First-principles data

When chalcopyrite GaAgSe2 is calculated with DFT (PBEsol), the volume is 24.3 Å³/atom. In the lab, it shows a volume of 24.26 Å³/atom (diffraction). We ran DFT (PBEsol) on antifluorite Na2S ((001) in-plane biaxial strain of +1%) and found that its volume is 23.2 Å³/atom. Measurements on unstrained Na2S (Fm-3m) find a volume of 23.39 Å³/atom (diffraction). We ran DFT (PBE) on AlB2-type TaB2 (at 3 GPa) and found that its volume is 9.1 Å³/atom. Measurements on TaB2 (P6/mmm) at ambient pressure find a volume of 8.81 Å³/atom (diffraction). When Rb3CsF4 in Pm-3m, #221 is calculated with DFT (PBE), the volume is 25.5 Å³/atom.